First-principles data

CdHgZnS3 (P3m1), -2.4% biaxial strain in the (0001) plane
functional: PBEsol
a: 3.919 angstrom
lattice constant c: 10.12 angstrom
mass density: 5.851 g/cc
average nearest-neighbor distance ⟨d_NN⟩: 2.406 angstrom
shortest Cd–neighbor distance in the first coordination shell: 2.486 angstrom
longest Cd–X distance (X = first-shell neighbor): 2.507 angstrom

NiAs-type MnSb (P63/mmc)
functional: PBE
a: 4.091 angstrom
lattice constant c: 5.597 angstrom
mass density: 7.234 g/cc
average nearest-neighbor distance ⟨d_NN⟩: 2.745 angstrom
measured: a = 4.14, c = 5.789 Å (NiAs type, 298 K), density = 6.9 g/cm³ (hexagonal, 298 K)

RuCo3GeSi3 (R3), +0.75% biaxial strain in the (0001) plane
functional: PBEsol
a: 6.401 angstrom
lattice constant c: 7.884 angstrom
mass density: 7.742 g/cc
average nearest-neighbor distance ⟨d_NN⟩: 2.330 angstrom
shortest Si–neighbor distance in the first coordination shell: 2.317 angstrom
longest Si–X distance (X = first-shell neighbor): 2.888 angstrom

BaTi2O5 (C2)
functional: PBEsol
a: 16.86 angstrom
length of lattice vector b: 3.913 angstrom
lattice constant c: 9.434 angstrom
mass density: 5.144 g/cc
average nearest-neighbor distance ⟨d_NN⟩: 1.951 angstrom
conventional unit cell angle β: 103.0 °
measured: a = 16.909, b = 3.937, c = 9.419 Å (single crystal, on the paper's own axes), density = 5.2 g/cm³ (monoclinic, single crystal)

TiVO4 (I-4m2), +2.4% biaxial strain in the (110) plane
functional: PBEsol
a: 3.742 angstrom
lattice constant c: 9.587 angstrom
mass density: 4.032 g/cc
average nearest-neighbor distance ⟨d_NN⟩: 1.918 angstrom
shortest V–neighbor distance in the first coordination shell: 1.909 angstrom
longest V–X distance (X = first-shell neighbor): 1.941 angstrom

HfZrNbSe6, sheet
functional: PBE
a: 6.368 angstrom
average nearest-neighbor distance ⟨d_NN⟩: 2.647 angstrom
geometric thickness (center to center of the outermost atoms): 3.234 angstrom
shortest Zr–neighbor distance in the first coordination shell: 2.697 angstrom
longest Zr–X distance (X = first-shell neighbor): 2.697 angstrom

Rh3Co2B2C2 (P63/mmc)
functional: PBE
a: 3.200 angstrom
lattice constant c: 20.02 angstrom

W3O5Se4 (Amm2), at 1 GPa
functional: rev-vdW-DF2
a: 3.732 angstrom
length of lattice vector b: 7.557 angstrom
lattice constant c: 18.46 angstrom
mass density: 6.042 g/cc
average nearest-neighbor distance ⟨d_NN⟩: 2.027 angstrom
shortest W–neighbor distance in the first coordination shell: 1.743 angstrom

PbSi5Ge4C2 (Cm), +1% biaxial strain in the (001) plane
functional: r²SCAN
a: 16.59 angstrom
length of lattice vector b: 3.771 angstrom
lattice constant c: 7.458 angstrom
mass density: 4.834 g/cc
average nearest-neighbor distance ⟨d_NN⟩: 2.148 angstrom
shortest Pb–neighbor distance in the first coordination shell: 2.392 angstrom

MoNiCuAl (Pmmm), +1% biaxial strain in the (001) plane
functional: PBEsol
a: 3.694 angstrom
length of lattice vector b: 3.734 angstrom
lattice constant c: 3.750 angstrom
mass density: 7.870 g/cc
average nearest-neighbor distance ⟨d_NN⟩: 2.626 angstrom
shortest Cu–neighbor distance in the first coordination shell: 2.626 angstrom

anti-CdI2-type Ta2C, +1% biaxial strain in the (0001) plane
functional: PBEsol
a: 3.129 angstrom
lattice constant c: 4.896 angstrom
mass density: 14.96 g/cc
average nearest-neighbor distance ⟨d_NN⟩: 2.189 angstrom
shortest Ta–neighbor distance in the first coordination shell: 2.189 angstrom
longest Ta–X distance (X = first-shell neighbor): 2.189 angstrom
measured: unstrained Ta2C (P-3m1): a = 3.106, c = 4.946 Å (293 K, diffraction), density = 15.1 g/cm³ (298 K)

Bi2FeAlO6 (R3), +1% uniaxial strain along [0001]
functional: PBE
a: 5.535 angstrom
lattice constant c: 14.00 angstrom
mass density: 8.006 g/cc
average nearest-neighbor distance ⟨d_NN⟩: 2.002 angstrom
shortest Fe–neighbor distance in the first coordination shell: 1.953 angstrom
longest Fe–X distance (X = first-shell neighbor): 2.215 angstrom

ZrTaCu2 (P4mm), at 6 GPa
functional: PBEsol
a: 4.395 angstrom
lattice constant c: 9.375 angstrom
mass density: 10.98 g/cc
average nearest-neighbor distance ⟨d_NN⟩: 2.660 angstrom
shortest Zr–neighbor distance in the first coordination shell: 2.681 angstrom
longest Zr–X distance (X = first-shell neighbor): 3.239 angstrom

Ca6Ni2Sn7 (C2/m)
functional: PBE
a: 14.21 angstrom
length of lattice vector b: 4.610 angstrom
lattice constant c: 12.16 angstrom
conventional unit cell angle β: 93.60 °

Fe4GeSi3 (R3), +1% biaxial strain in the (0001) plane
functional: PBEsol
a: 6.362 angstrom
lattice constant c: 7.734 angstrom
mass density: 6.988 g/cc
average nearest-neighbor distance ⟨d_NN⟩: 2.298 angstrom
shortest Fe–neighbor distance in the first coordination shell: 2.294 angstrom
longest Fe–X distance (X = first-shell neighbor): 2.780 angstrom

Cs2LiGaH4F2 (C2/m), -2% uniaxial strain along [001]
functional: PBEsol
a: 10.63 angstrom
length of lattice vector b: 6.034 angstrom
lattice constant c: 4.858 angstrom
mass density: 4.098 g/cc
average nearest-neighbor distance ⟨d_NN⟩: 2.048 angstrom
shortest H–neighbor distance in the first coordination shell: 1.721 angstrom